Simulation summary

DFT (r2SCAN) run on Li2PdSb (space group F-43m, no. 216) finished: theoretical VBM–CBM gap = 0.0 eV
DFT (PBEsol) run on IrSn4 (space group Ccce), -1.5% biaxial strain in the (001) plane finished: atomic volume = 22 Å^3/atom; vs expt.: unstrained IrSn4 (I41/acd): volume = 22.66 Å³/atom (diffraction)
DFT-LDA run on Pb2CaWO6 (space group Fm-3m, no. 225) finished: theoretical direct band gap = 2.287 eV
DFT (PBEsol) run on Al4PAs3 (space group R3m, no. 160), same cell size and shape as Ga4PAs3 finished: direction-averaged hole mass mh (harmonic mean) = 0.269 m₀
DFT (PBE) run on PbSiGe2 (space group R3m, no. 160), -1% (11-20) biaxial strain finished: E_strained − E_unstrained = 1.770 meV per atom, mean biaxial stress (tension positive) = -1.013 GPa
PW91 run on BaAg2O2 (space group I41/amd, no. 141), +1% (110) biaxial strain (remark: doubtful: the differences between the cells may be largely numerical noise or rounding) finished: direction-averaged hole mass mh (harmonic mean) = 0.686 m₀
DFT (r2SCAN) run on Pb3PdVO6 (space group R-3c, no. 167) finished: net spin moment = 0.1 μB per atom
PBE0@PBE run on Ga4TeSe3 (space group P3m1, no. 156), -3% (0001) biaxial strain finished: theoretical VBM–CBM gap = 1.7 eV
DFT (PBEsol) run on 8H-SiC (remark: without LO-TO splitting) finished: highest optical phonon frequency at Γ = 943 1/cm; vs expt.: SiC (3C (zinc blende), F-43m): highest zone-centre phonon = 797.5 cm⁻¹ (292 K, FTIR reflectance)
r²SCAN+D3(BJ) run on ZrCl4 (space group P2/c, no. 13), under an applied pressure of 2 GPa finished: atomic volume = 25 Å^3/atom; vs expt.: ZrCl4 (P2/c) at ambient pressure: volume = 27.82 Å³/atom (diffraction)
DFT (r2SCAN) run on cubic perovskite BaPbO3 finished: polycrystalline shear modulus in the Voigt-Reuss-Hill approximation = 70.86 GPa, isotropic Young's modulus in the Voigt–Reuss–Hill (VRH) scheme = 177.7 GPa, c11 = 234.2 GPa, c12 = 63.17 GPa, c44 = 62.48 GPa, Poisson's ratio (Voigt–Reuss–Hill average) = 0.254
DFT (PBE) run on MgCdHg8Se10 (space group P3m1, no. 156) (remark: doubtful: it includes the strain energy of another functional's geometry) finished: heat of formation = -0.4 eV per atom
DFT (PBEsol) run on HfZrTi2O8 (space group C2/m, no. 12) finished: lattice parameter a = 9.414 Å, unit cell dimension b = 6.194 Å, lattice constant c = 4.707 Å, ρ_calc = 5.971 g/cc, mean nearest-neighbor separation = 1.984 Å, interaxial angle β in the conventional cell = 90.50 °
DFT (PBE) run on Ga6AlN7 (space group C2/m), -0.5% biaxial strain in the (100) plane finished: theoretical VBM–CBM gap = 0.8 eV
DFT (PBEsol) run on Os2CdZn4Ga (space group R-3m), at 16 GPa finished: electronic DOS in a window of about ±0.2 eV centered on the Fermi energy = 0.359 states/eV per atom
DFT (PBE) run on LiBiTi2O6 (space group Pmm2), +2.4% uniaxial strain along [100], other dimensions held finished: theoretical direct band gap = 3.137 eV